Calculated properties

Cd2Ta2O7 (Fd-3m) by Boltzmann equation in r2SCAN -> off-diagonal fraction κ_OD/κ_L at 300 K (BTE, r2SCAN) 40.77 %, lattice thermal conductivity anisotropy ratio κ_max/κ_min at 300 K (BTE, r2SCAN) 1.00, smallest eigenvalue of the κ_L tensor at 300 K (r2SCAN-BTE) 2.14 W/(m·K), mean ratio of phonon line width to phonon frequency at 300 K (DFT-BTE, r2SCAN) 5.82 %, mean phonon thermal conductivity at 300 K calculated with the r2SCAN functional 2.14 W/(m·K)
Cu2BeGeS4 (No. 121) by Boltzmann equation in r2SCAN -> off-diagonal fraction κ_OD/κ_L at 300 K (BTE, r2SCAN) 2.00 %, lattice thermal conductivity anisotropy ratio κ_max/κ_min at 300 K (BTE, r2SCAN) 1.10, smallest eigenvalue of the κ_L tensor at 300 K (r2SCAN-BTE) 8.62 W/(m·K), mean ratio of phonon line width to phonon frequency at 300 K (DFT-BTE, r2SCAN) 2.10 %, mean phonon thermal conductivity at 300 K calculated with the r2SCAN functional 9.2 W/(m·K)
CdZnTe2 (No. 122) by Boltzmann equation in r2SCAN+rVV10 -> off-diagonal fraction κ_OD/κ_L at 300 K (BTE, r2SCAN) 2.06 %, lattice thermal conductivity anisotropy ratio κ_max/κ_min at 300 K (BTE, r2SCAN) 1.09, smallest eigenvalue of the κ_L tensor at 300 K (r2SCAN-BTE) 5.08 W/(m·K), mean ratio of phonon line width to phonon frequency at 300 K (DFT-BTE, r2SCAN) 1.50 %, Tr(κ_L)/3 at 300 K from DFT (r2SCAN) and the Boltzmann transport equation 5.38 W/(m·K); vs experimental value: Cd0.5Zn0.5Te (alloy, F-43m): thermal conductivity 2.473 W/(m K) (295 K, photopyroelectric diffusivity and effusivity)
Ca2Ti3O8 (C2/m) by Boltzmann equation in r2SCAN -> off-diagonal fraction κ_OD/κ_L at 300 K (BTE, r2SCAN) 25.93 %, lattice thermal conductivity anisotropy ratio κ_max/κ_min at 300 K (BTE, r2SCAN) 1.20, lowest directional κ_L at 300 K (r2SCAN) 2.77 W/(m·K), mean ratio of phonon line width to phonon frequency at 300 K (DFT-BTE, r2SCAN) 7.12 %, Tr(κ_L)/3 at 300 K from DFT (r2SCAN) and the Boltzmann transport equation 3.06 W/(m·K)
BeZnSi2As4 (I-4) by Boltzmann equation in r2SCAN -> off-diagonal fraction κ_OD/κ_L at 300 K (BTE, r2SCAN) 0.00 %, lattice thermal conductivity anisotropy ratio κ_max/κ_min at 300 K (BTE, r2SCAN) 1.11, smallest eigenvalue of the κ_L tensor at 300 K (r2SCAN-BTE) 36.37 W/(m·K), mean ratio of phonon line width to phonon frequency at 300 K (DFT-BTE, r2SCAN) 0.40 %, Tr(κ_L)/3 at 300 K from DFT (r2SCAN) and the Boltzmann transport equation 39.13 W/(m·K)
HgZn4S5 (No. 160) by Boltzmann equation in r2SCAN+rVV10 -> off-diagonal fraction κ_OD/κ_L at 300 K (BTE, r2SCAN) 4.75 %, lattice thermal conductivity anisotropy ratio κ_max/κ_min at 300 K (BTE, r2SCAN) 4.60, smallest eigenvalue of the κ_L tensor at 300 K (r2SCAN-BTE) 0.86 W/(m·K), mean ratio of phonon line width to phonon frequency at 300 K (DFT-BTE, r2SCAN) 4.12 %, Tr(κ_L)/3 at 300 K from DFT (r2SCAN) and the Boltzmann transport equation 2.93 W/(m·K)
Ca3Ga4O9 (No. 35) by Boltzmann equation in r2SCAN -> off-diagonal fraction κ_OD/κ_L at 300 K (BTE, r2SCAN) 35.89 %, mean ratio of phonon line width to phonon frequency at 300 K (DFT-BTE, r2SCAN) 3.08 %
Cs2SiAs2 (No. 72) by Boltzmann equation in r2SCAN -> off-diagonal fraction κ_OD/κ_L at 300 K (BTE, r2SCAN) 6.19 %, lattice thermal conductivity anisotropy ratio κ_max/κ_min at 300 K (BTE, r2SCAN) 5.49, smallest eigenvalue of the κ_L tensor at 300 K (r2SCAN-BTE) 0.39 W/(m·K), mean ratio of phonon line width to phonon frequency at 300 K (DFT-BTE, r2SCAN) 3.02 %, Tr(κ_L)/3 at 300 K from DFT (r2SCAN) and the Boltzmann transport equation 1.03 W/(m·K), mean phonon thermal conductivity κ_ph at 300 K and 50 nm grain size calculated with the r2SCAN functional 0.8 W/(m·K)